First-principles data

According to DFT-PBEsol, B2 ZrRu (remark: without LO-TO splitting) has a highest zone-center phonon frequency of 192 cm-1.
According to DFT-PBEsol, wurtzite GaN (space group P63mc) (on the lattice of AlN) (remark: without LO-TO splitting) has a highest zone-center phonon frequency of 756 cm-1. Experimentally, unstrained GaN (P63mc) has a highest zone-centre phonon of 692 cm⁻¹ (300 K, inelastic x-ray scattering).
At the DFT-PBEsol level, ordered Mg0.5Zn0.5O (space group Cm) (-2% [100] uniaxial strain) shows a volume of 11.8 Å³/atom.
At the PBE+U level, HgCoMn4O8 (space group F-43m) shows a volume of 12.1 Å³/atom.
At the DFT-PBEsol level, ordered Ga0.75Al0.25P (space group Cm) (biaxial ε∥ = -2%, (010) plane) shows a volume of 19.6 Å³/atom.
According to DFT-PBEsol, CoVO4 (space group Cmmm) has a formation energy of -1.82 eV/atom.
At the revTPSS level, Ca3Hf3Al2C2 (space group P-4m2) (+1% axial strain along [110] at fixed cross-section) shows a density of states within about 0.2 eV of the Fermi level of 0.338 states/eV per atom.
According to DFT-PBEsol, Cs4NBr (space group P-43m) has a volume of 66.1 Å³/atom.
According to optB88-vdW, a 2D sheet of NbMoTe4 has a work function of 5.21 eV.
According to DFT-PBE, CaHfPd4P4 (space group C2/m) has a calculated band gap of 0.00 eV.
According to DFT-PBE, PbSn3S4 (space group R-3m) (at 1.5 GPa) has a lattice constant a of 4.125 Å, a lattice constant c of 40.43 Å, a density of 5.781 g/cm³, a mean distance to the nearest neighbour of 2.908 Å, a shortest distance from Pb to its first shell of neighbours of 2.966 Å and a longest distance from Pb to its first shell of neighbours of 2.966 Å.
According to DFT-PBEsol, KCuVN2 (space group P-4m2) (-1.5% biaxial strain parallel to (001), zero out-of-plane strain) has a density of states within about 0.2 eV of the Fermi level of 0.421 states/eV per atom, an energy relative to the unstrained cell of 5.279 meV/atom and a mean in-plane stress, positive in tension of -3.936 GPa.
According to DFT-PBE, LuFe2GeC (space group Cmcm) has a largest spin moment on one atom of 0.980 μB.
At the PET-OMat-S (machine-learned potential) level, Ti2AlN3 (space group P-3m1) shows a volume of 9.3 Å³/atom.
According to PET-OMat-S (machine-learned potential), BiSmCuO4 (space group I4mm) (+2.4% axial strain along [100] at fixed cross-section) has an energy relative to the unstrained cell of 5.316 meV/atom and a uniaxial stress, positive in tension of 4.954 GPa.
At the r2SCAN+rVV10 level, ScPbPBr2 (space group P-6m2) shows a density of 4.031 g/cm³, a mean distance to the nearest neighbour of 2.828 Å, a lattice constant a of 4.256 Å, a lattice constant c of 11.63 Å and a mean distance from the Br site to its 3 nearest neighbours of 3.075 Å.